crystal  space group  theory  cell parameter a [Å]  b [Å]  cell length c [Å]  experiment
orthorhombic zinc monoantimonide  Pbca, #61  GGA-PBEsol  6.153  7.671  8.056  a = 6.218, b = 7.741, c = 8.115 Å (diffraction, on the paper's own axes)